Computed values

Compound & Symmetry & Case & Functional & Remark & Result & measured \\
\hline
NiCu2Al & P2/m & -0.5% biaxial strain in the (001) plane & PBE & - & unit-cell parameter a 4.207 angstrom; b-axis length 2.716 angstrom; c-axis length 4.375 angstrom; mass per unit volume 7.317 g cm⁻³; average nearest-neighbor distance 2.504 angstrom; shortest center-to-vertex distance in the Ni coordination polyhedron 2.504 angstrom & - \\
PbFCl-type BaFBr & - & - & r2SCAN & - & theoretical band-gap energy 5.41 eV & optical gap = 7.6 eV (excitation spectrum threshold) \\
Pb2SnNb3O9 & P-3m1 & -0.8% biaxial strain in the (0001) plane & r2SCAN & - & unit-cell parameter a 5.702 angstrom; c-axis length 7.084 angstrom; mass per unit volume 7.958 g cm⁻³; average nearest-neighbor distance 2.190 angstrom; shortest center-to-vertex distance in the Sn coordination polyhedron 2.851 angstrom; longest center-to-vertex distance in the Sn coordination polyhedron 2.878 angstrom & - \\
WMoSe2Te2 & P3m1 & - & r2SCAN+rVV10 & - & direction-averaged hole mass mh (harmonic mean) 0.955 m0 & - \\
SnSi3 & P3m1 & at 6 GPa & r2SCAN & - & unit-cell parameter a 3.906 angstrom; c-axis length 26.34 angstrom; mass per unit volume 3.874 g cm⁻³; average nearest-neighbor distance 2.382 angstrom; shortest center-to-vertex distance in the Sn coordination polyhedron 2.471 angstrom; longest center-to-vertex distance in the Sn coordination polyhedron 2.669 angstrom & - \\
AgAuSe & Cmcm & - & SevenNet-0 (machine-learned potential) & without LO-TO splitting & highest-frequency Γ mode without LO–TO splitting 187 cm^-1 & - \\
MnCo2NiB4 & Pm & - & PBEsol & - & D(E) averaged from about 0.2 eV below to about 0.2 eV above EF 0.431 states/eV per atom; spin polarization near the Fermi level -23.08 %; largest on-site spin moment 0.940 μ_B & - \\
CdGa2HfO6 & P-3m1 & - & PBE+D3(BJ) & - & mass per unit volume 7.318 g cm⁻³; average nearest-neighbor distance 1.980 angstrom; unit-cell parameter a 3.441 angstrom; c-axis length 11.65 angstrom; ⟨dNN⟩ (Hf site, 6-fold coordination) 2.135 angstrom & - \\
CdSiCS & P3m1 & -1% uniaxial strain along [0001] & PBEsol & - & cell volume per atom 15.3 Å3/atom & - \\
HfSiC2 & R3m & - & PBE & doubtful & direction-averaged hole mass mh (harmonic mean) 1.381 m0 & - \\
NbMoN2Br2 & P-6m2 & - & PBE+D3(BJ) & - & mass per unit volume 6.874 g cm⁻³; average nearest-neighbor distance 2.359 angstrom; unit-cell parameter a 3.093 angstrom; c-axis length 10.98 angstrom; ⟨dNN⟩ (Nb site, 6-fold coordination) 2.617 angstrom & - \\
ZrAl5C6 & C2/m & - & r2SCAN & - & unit-cell parameter a 9.603 angstrom; b-axis length 4.414 angstrom; c-axis length 6.145 angstrom; mass per unit volume 4.007 g cm⁻³; average nearest-neighbor distance 2.122 angstrom; angle between the a and c axes of the conventional cell 108.4 ° & - \\